Computed values

LDA run on Al2S3 (R-3c) finished: volume = 16.7 Å³ per atom
SevenNet-0 (machine-learned potential) run on NiPd3AgCuIn2 (Pm) finished: volume = 16.0 Å³ per atom
PBEsol run on Hf3VO8 (C2/m) finished: volume = 11.8 Å³ per atom
MACE-MPA-0 (machine-learned potential) run on NaO3Br (P213) finished: volume = 16.0 Å³ per atom [experimental value: volume 15.09 Å³/atom (diffraction)]
MACE-MPA-0 (machine-learned potential) run on CoAg (P4/mmm) finished: volume = 14.6 Å³ per atom
PBE run on Mn3ZnCo2Ga2N2 (Fmmm) (remark: doubtful) finished: volume = 11.4 Å³ per atom
SevenNet-l3i5 (machine-learned potential) run on NbMoTa2S8 (Pmmm) finished: volume = 20.0 Å³ per atom
PBEsol run on KNa2TaNb2O9 (Pm) finished: volume = 12.5 Å³ per atom
r2SCAN run on Pt4Ni2CuAgAl8 (Imm2) finished: volume = 13.8 Å³ per atom
PBEsol run on Pt3CoSi4 (P21/m) finished: volume = 14.0 Å³ per atom
PBE run on GaInAsBi (R3m) finished: volume = 31.5 Å³ per atom
LDA run on ordered GeS1.5Se0.5 (P1) finished: volume = 22.7 Å³ per atom
PET-OMAD-S (machine-learned potential) run on rock-salt LiF finished: volume = 8.0 Å³ per atom [experimental value: volume 8.17 Å³/atom (diffraction)]
PET-OMAD-S+D3(BJ) (machine-learned potential) run on Sb2Se3 (Pnma) finished: volume = 24.6 Å³ per atom [experimental value: volume 26.92 Å³/atom (diffraction)]
PBEsol run on LiPd (P-6m2) finished: volume = 13.5 Å³ per atom [experimental value: volume 13.76 Å³/atom (diffraction)]
LDA run on YTaCl8 (P2) finished: volume = 25.2 Å³ per atom
PBEsol run on AgCuS (Cmcm) finished: volume = 17.6 Å³ per atom [experimental value: volume 18.00 Å³/atom (diffraction)]
PBE run on WMo2 (Fmmm) finished: volume = 15.9 Å³ per atom
PET-OMat-S (machine-learned potential) run on InAlAsP (P3m1) finished: volume = 24.9 Å³ per atom
PBE run on cubic GeS (Fm-3m) finished: volume = 20.1 Å³ per atom [experimental value: GeS (Pnma): volume 20.54 Å³/atom (diffraction)]
PBEsol run on Zn4Te3Se (Amm2) finished: volume = 26.5 Å³ per atom
EAM (force field) run on B2 AlCo (Pm-3m) finished: volume = 13.1 Å³ per atom
SevenNet-l3i5 (machine-learned potential) run on Pb2SbAs3O12 (P312) finished: volume = 13.8 Å³ per atom
r2SCAN run on ScInO3 (R3c) finished: volume = 12.2 Å³ per atom
MACE-MPA-0+D3(BJ) (machine-learned potential) run on BiSbSTe2 (R3m) finished: volume = 30.1 Å³ per atom
CHGNet 0.3.0 (machine-learned potential) run on MnNi2Al (Fm-3m) finished: volume = 12.1 Å³ per atom
SevenNet-0+D3(BJ) (machine-learned potential) run on chalcopyrite CdGeAs2 finished: volume = 25.3 Å³ per atom
PBE run on GaAl3PSb3 (Amm2) finished: volume = 27.6 Å³ per atom
PBEsol run on simple cubic Ge finished: volume = 19.2 Å³ per atom [experimental value: Ge (Fd-3m): volume 22.64 Å³/atom (298 K, diffraction)]
PET-MAD-S 1.6+D3(BJ) (machine-learned potential) run on Al5In3P6As2 (C2) finished: volume = 22.6 Å³ per atom
PET-OMat-S (machine-learned potential) run on ordered Si0.5Sn0.5 (Imm2) finished: volume = 27.8 Å³ per atom
SevenNet-l3i5 (machine-learned potential) run on Sr2HfTiO6 (I4/m) finished: volume = 13.1 Å³ per atom